SevenNet-0 (machine-learned potential) gives Au3 Ir1 N1 (space group Pm-3m) a Voigt–Reuss–Hill shear modulus of 2.53 GPa, a polycrystalline Young's modulus (Hill) of 7.55 GPa, an elastic constant C11 of 209.5 GPa, an elastic constant C12 of 190.8 GPa, an elastic constant C44 of 0.59 GPa and a polycrystalline Poisson's ratio ν (Hill average) of 0.494.

MACE-MPA-0 (machine-learned potential) gives H2InCrO4 (space group Pm) a Voigt–Reuss–Hill shear modulus of 78.00 GPa, a polycrystalline Young's modulus (Hill) of 196.2 GPa, a polycrystalline Poisson's ratio ν (Hill average) of 0.258, an isotropic aggregate V_P of 6.760 km/s, an aggregate shear-wave velocity V_S of 3.863 km/s and a Debye temperature from elastic constants of 608.9 K.

LDA gives rutile-type SiO2 a Voigt–Reuss–Hill shear modulus of 219.8 GPa, a polycrystalline Young's modulus (Hill) of 534.4 GPa, an elastic constant C11 of 450.8 GPa, an elastic constant C12 of 225.9 GPa and an elastic constant C13 of 192.3 GPa. As measured, SiO2 (P42/mnm) has a shear modulus of 220 GPa (stishovite (rutile structure), 298 K, isotropic average), a Young's modulus of 536.16 GPa (stishovite, 298 K, isotropic aggregate average from single-crystal elastic constants), a C11 of 453 GPa (stishovite (rutile structure), 298 K), a C12 of 199 GPa (single crystal, Brillouin scattering) and a C13 of 203 GPa (stishovite (rutile structure), 298 K).

PET-OMat-S (machine-learned potential) predicts that N8 Ta1 W7 (space group Fmm2) has a Voigt–Reuss–Hill shear modulus of 144.1 GPa and a polycrystalline Young's modulus (Hill) of 381.3 GPa.